URhGa (P-62m): theory against experiment

Lattice constant a. In the lab it is 7.006 Å (295 K), 7.006 Å (Fe2P type) and 7.002 Å (Fe2P type). Calculations give 6.732 Å with GGA-PBEsol.

Net moment. Measurements give 0.39 μB (saturation moment per atom, 1.8 K, spontaneous magnetisation along c), 0.13 μB (saturation moment per atom, Fe2P type, polycrystal, 4.2 K, spontaneous moment) and 0.3667 μB (saturation moment per atom, hexagonal ZrNiAl-type, single crystal, 2 K, SQUID magnetometry). Calculations give 0.575 μB/atom with GGA-PBEsol, 0 μB/atom with r²SCAN, 0.638 μB/atom with N12, 0.389 μB/atom with LDA+SOC and 0.52 μB/atom with LDA.

Lattice constant c. In the lab it is 3.945 Å (Fe2P type), 3.945 Å (295 K) and 3.95 Å (Fe2P type). Calculations give 4.072 Å with GGA-PBEsol.